* mcconnellite (CuCrO₂): HSE06+D3 (remark: the highest of several in any direction) Γ-point LO phonon wavenumber 801 cm⁻¹
* CoTa2O6 (P42/mnm): r2SCAN+D3 cell length a 4.745 Å, cell parameter along the c axis 9.177 Å; vs measured: a = 4.73, c = 9.16 Å (trirutile)
* pyrite-type RhSe₂: OFR2 μ_spin(Rh) 0.00 μB
* CdSc₂S₄ (Fd3̄m, cubic): DFT (LDA) average volume per atom 21.0 A^3/atom
* P₂Se₅ (P2₁/c, monoclinic), structure from r2SCAN with the rVV10 vdW correction: r2SCAN0 calculated electronic band gap 2.82 eV
* tephroite (Mn₂SiO₄): rVV10 calculated electronic band gap 1.21 eV
* ZnSc2S4 (Fd-3m), on the r2SCAN structure: G₀W₀@r2SCAN calculated electronic band gap 2.13 eV; vs measured: optical gap 2.1 eV (at 300 K, by optical measurement)
* LuFeO₃ orthoferrite: vdW-DF3-opt2 calculated minimum direct band gap 0.45 eV; vs measured: optical gap 2.06 eV (taking the gap as direct, at an unstated temperature, from a Tauc plot of absorbance, on a powder)
* fluorite-type SrCl₂ (Fm3̄m, cubic): r2SCAN0 TO(Γ) frequency 142 cm⁻¹; vs measured: zone-centre TO phonon 147 cm⁻¹ (fluorite)
* Pt2B (P63/mmc): optB86b-vdW average volume per atom 12.8 A^3/atom
* orthorhombic FeSe₂: DFT-r2SCAN cell length a 4.783 Å, b 5.759 Å, cell parameter along the c axis 3.583 Å; vs measured: a = 4.789, b = 5.777, c = 3.579 Å (148 K, diffraction, on the paper's own axes)
* gamma-CuBr (F4̄3m, cubic): OFR2 (remark: without LO-TO splitting) highest phonon wavenumber at q = 0 (without LO–TO splitting) 146 cm⁻¹; vs measured: highest zone-centre phonon 138 cm⁻¹ (single crystal, 80 K, Raman)